| formula | space group | case | functional | remark | result | observed |
|---|---|---|---|---|---|---|
| tetragonal Co1 Ir3 | I4/mmm, tetragonal | +1% strain applied along the [001] axis | PBEsol | doubtful | magnetocrystalline anisotropy energy (positive for an easy axis) -0.478 meV atom⁻¹; uniaxial magnetocrystalline anisotropy constant K$_{u}$ (positive for easy axis) -5.788 MJ/m³ | - |
| tetragonal Mo1 Nb3 Ru2 | P4/mmm, tetragonal | +0.75% strain applied along the [001] axis | PBEsol | - | energy difference ΔE with respect to the unstrained lattice 0.650 meV atom⁻¹; σ (uniaxial, tension positive) 2.065 GPa | - |
| tetragonal Ni1 Ru2 Sn1 | P4/mmm, tetragonal | - | PBEsol | - | atomic volume 14.1 Å3/atom | - |
| trigonal B1 In1 N2 | P$\bar{3}$m1, trigonal | - | HSE06 | doubtful: it includes the strain energy of another functional's geometry | enthalpy of formation 0.61 eV/atom | - |
| orthorhombic ordered CdS$_{0.25}$Se$_{0.75}$ | Cmmm, orthorhombic | - | HSE06 | - | computed direct band gap 0.466 eV | - |
| trigonal Ga1 In1 O6 W1 | P$\bar{3}$1c, trigonal | -1.5% strain applied along the [0001] axis | PET-MAD-S 1.6 (machine-learned potential) | - | atomic volume 11.3 Å3/atom | - |
| hexagonal Ga1 Hf1 Zn1 | P6$_{3}$/mmc, hexagonal | - | PBEsol | - | computed band gap 0.00 eV | - |
| tetragonal Fe1 Ir1 Si2 Y1 | I$\bar{4}$m2, tetragonal | -1% biaxial strain parallel to (001) | optB86b-vdW | - | computed band gap 0.00 eV | - |
| CsRb2ReO4 | I-4 | - | r2SCAN | - | atomic volume 22.2 Å3/atom | - |
| hexagonal Mo1 Ti5 | P6/mmm, hexagonal | - | RPA@r2SCAN | - | enthalpy of formation 0.08 eV/atom | - |
| trigonal Ca1 O6 Se1 Zr1 | P312, trigonal | - | PET-OMat-S (machine-learned potential) | without LO-TO splitting | maximum zone-center phonon frequency (no LO-TO splitting) 657 cm^-1 | - |
| tetragonal Ag1 Hf1 Zr2 | P4/mmm, tetragonal | - | AM05 | doubtful: it includes the strain energy of another functional's geometry | enthalpy of formation -0.09 eV/atom | - |
| LuPd3Au | P-1 | - | r2SCAN | - | atomic volume 17.0 Å3/atom | - |
| orthorhombic Ag1 Al3 Au2 In1 | Amm2, orthorhombic | - | HSEsol | - | atomic volume 17.5 Å3/atom | - |
| orthorhombic Cr1 Rh2 | Pnma, orthorhombic | - | HSE06 | - | computed band gap 0.00 eV | - |
| CuAu-ordered GaP$_{0.5}$As$_{0.5}$ | P$\bar{4}$m2, tetragonal | -1% biaxial strain parallel to (001) | PBEsol | without LO-TO splitting | maximum zone-center phonon frequency (no LO-TO splitting) 348 cm^-1 | - |
| SiO2 | Fd-3m | +3% uniaxial strain along [111] | PBEsol | - | energy difference ΔE with respect to the unstrained lattice 9.493 meV atom⁻¹; σ (uniaxial, tension positive) 6.152 GPa | - |
| La2Pd2Ag | Cmmm | -2% biaxial strain in the (001) plane | CHGNet 0.3.0 (machine-learned potential) | - | energy difference ΔE with respect to the unstrained lattice 4.143 meV atom⁻¹; avg. in-plane stress (+ = tension) -1.387 GPa | - |
| tetragonal Ag2 Pt5 Zr1 | I4/mmm, tetragonal | - | PBEsol | - | N(E) within ~0.2 eV of E$_{F}$ 0.625 states/eV per atom | - |
| trigonal Ca1 O6 Sn1 Te1 | P312, trigonal | - | PBEsol | - | static ε$_{r}$ 9.6 | - |
| Zr2Sn3Se10 | C2/m | +1.6% uniaxial strain along [010] | rev-vdW-DF2 | doubtful: the gap is so narrow that the bands may be crossed or inverted | computed direct band gap 0.183 eV | - |
| tetragonal Co2 Pb1 V1 | I4/mmm, tetragonal | in the unit cell of VCo$_{2}$Ge | HSE12s | doubtful | elastic modulus C$_{13}$ 278.2 GPa; elastic modulus C$_{33}$ 290.8 GPa; elastic modulus C$_{44}$ -11.58 GPa | - |
| tetragonal Cd1 O3 Sr2 | I4/mmm, tetragonal | - | SevenNet-l3i5 (machine-learned potential) | - | atomic volume 16.4 Å3/atom | - |
| LiTiRhSn | F-43m | - | PBEsol | - | enthalpy of formation -0.70 eV/atom | - |
| orthorhombic Ir3 Pd3 Sc1 Y5 | Imm2, orthorhombic | - | r2SCAN+SOC | - | enthalpy of formation -0.93 eV/atom | - |
| orthorhombic Cl1 H3 K2 Pd1 | Amm2, orthorhombic | - | DD-r2SCANH | - | computed direct band gap 5.058 eV; median photon energy of the optical transitions 10.58 eV | - |
| orthorhombic Hg1 S1 Se2 Zn2 | Cmc2$_{1}$, orthorhombic | - | MACE-MPA-0 (machine-learned potential) | - | atomic volume 24.6 Å3/atom | - |
| tetragonal Cu4 Mn1 Zn5 | P4/mmm, tetragonal | - | PET-OMat-S (machine-learned potential) | - | atomic volume 13.0 Å3/atom | - |
| orthorhombic Cu2 La4 Pd1 Pt1 | Pmm2, orthorhombic | - | HSE12s | - | atomic volume 26.1 Å3/atom | - |
| monoclinic Mg2 Ti5 | C2/m, monoclinic | - | PBEsol | - | atomic volume 17.6 Å3/atom | - |
| hexagonal Ba1 Si1 Zn1 | P6$_{3}$/mmc, hexagonal | - | PBEsol | - | lattice constant a 4.301 Å; cell length c 9.695 Å; calculated density 4.935 g/cm3; average distance from each atom to its closest neighbor 2.812 Å | a = 4.387, c = 9.683 Å (diffraction) |
| orthorhombic C2 Ga2 Nb5 Ti1 | Amm2, orthorhombic | - | PBEsol | without LO-TO splitting | maximum zone-center phonon frequency (no LO-TO splitting) 660 cm^-1 | - |